DFT results

B9C3N8 [Pm], neutral N-site vacancy, nitrogen-rich environment
functional: DFT (r2SCAN)
formation energy: 5.88 eV

BiLaO3 [R-3m]
functional: r²SCAN+U
magnetic moment per atom: 0.00 μB/atom

NaLi15O8 [F-43m]
functional: evGW0
theoretical Eg: 8.48 eV

lead-tin yellow type I (Pb2SnO4) [P42/mbc], ion: Cu, by: interstitial, directions: 1
functional: a search for hops corrected in HSE06 (with a learned potential, which alone relaxed some or all structures)
HSE06 diffusion barrier for interstitial copper along the most favourable path: 0.91 eV

Tl31Bi(P2O7)8 [P1]
functional: DFT (r2SCAN)
mean atomic volume: 17.2 Å³/atom

L21 Co2ScSi
functional: DFT (r2SCAN)
formation energy from the elements: -0.53 eV/atom

F16Ge2HfMoO2Te3 [C2]
functional: DFT (r2SCAN)
clamped-ion permittivity ε∞ computed with the r2SCAN functional: 3.18

β-elemental tantalum [P42/mnm]
functional: DFT (r2SCAN)
G: 66 GPa
Young's modulus: 178 GPa
experiment: Ta (P42/mnm): Young's modulus 188 GPa (film, nanoindentation); Ta (bcc, Im-3m): shear modulus 69.2 GPa (polycrystal, 298 K)